First-principles data

In the lab, RuSb2 (Pnnm) shows a volume of 21.05 Å³/atom (diffraction). marcasite-type RuSb2 was studied in RPBE, where its volume equals 22.2 Å^3/atom.

Within DFT-PBEsol, TaNb3N4 (space group R-3m) (at 3 GPa) is found to have a density of states N(E) averaged over approximately EF ± 0.2 eV of 0.434 states/eV per atom.

cubic perovskite CaNbO3 (space group Pm-3m) was studied in DFT-PBE (remark: without LO-TO splitting), where its ω_max(Γ) equals 625 cm⁻¹.

Within DFT-PBE, ordered PtGe0.25Si0.75 (space group Pm, monoclinic) ([010] axis strained by +1%, remaining dimensions unchanged) is found to have a density of states N(E) averaged over approximately EF ± 0.2 eV of 0.248 states/eV per atom, an energy relative to the unstrained structure of 1.037 meV/atom and a uniaxial normal stress (compression negative) of 2.170 GPa.

Bi3Ge (space group Cm, monoclinic) was studied in AM05, where its volume equals 31.3 Å^3/atom.

Within DFT-PBEsol, HfLu (space group P-6m2, hexagonal) is found to have a lowest zone-center optical phonon frequency (negative if imaginary) of 70.24 cm⁻¹.

LuNbSe6 (space group Pm, monoclinic) (under an applied pressure of 1 GPa) was studied in DFT-PBEsol, where its calculated band gap Eg equals 0.00 eV.

ordered Sn0.5Ge0.5 (space group I-4m2, tetragonal) was studied in DFT (LDA) (remark: without LO-TO splitting), where its ω_max(Γ) equals 153 cm⁻¹.

C4Si3W (space group P3m1, trigonal) was studied in GFN1-xTB (tight binding) (remark: doubtful: the average over energy may be far from the value at the Fermi level itself, and can even change the other way), where its density of states N(E) averaged over approximately EF ± 0.4 eV equals 0.278 states/eV per atom.

Within BLYP, an atomically thin sheet of Hf3SSe7Sn (remark: doubtful: it includes the strain energy of another functional's geometry) is found to have a formation energy from the elements of -1.09 eV/atom.

Within DFT-PBEsol, Hf2N7Ti5 (space group Immm, orthorhombic) (-3.6% (001) biaxial strain) is found to have a density of states N(E) averaged over approximately EF ± 0.4 eV of 0.364 states/eV per atom, an energy relative to the unstrained structure of 51.27 meV/atom and an average in-plane normal stress (+ tensile, − compressive) of -23.95 GPa.

Within PET-OMat-S (machine-learned potential), ordered Sn0.5Ge2.5N4 (space group R-3m, rhombohedral) is found to have a lowest zone-center optical phonon frequency (negative if imaginary) of 121.0 cm⁻¹.

Cl5Hf2SiSr2 (space group Immm, orthorhombic) was studied in DFT-PBEsol, where its longest Si bond length in the first coordination shell equals 2.536 Å.

In experiments on unstrained CuI (γ, zincblende, F-43m), the electron mass is 0.3 m_e. gamma-CuI (space group F-43m) (+2% biaxial strain in the (111) plane, other dimensions held) was studied in GFN1-xTB (tight binding), where its electron effective mass equals 0.18 m_0.

When AlN (P63mc) is measured, the volume is 10.43 Å³/atom (diffraction). Within PET-OMat-S (machine-learned potential), wurtzite AlN (space group P63mc) is found to have a volume of 10.6 Å^3/atom.

Experimentally, unstrained Ni2V (Immm) has a volume of 11.57 Å³/atom (diffraction). MoPt2-type Ni2V (-0.5% (100) biaxial strain) was studied in DFT-PBEsol, where its volume equals 10.9 Å^3/atom.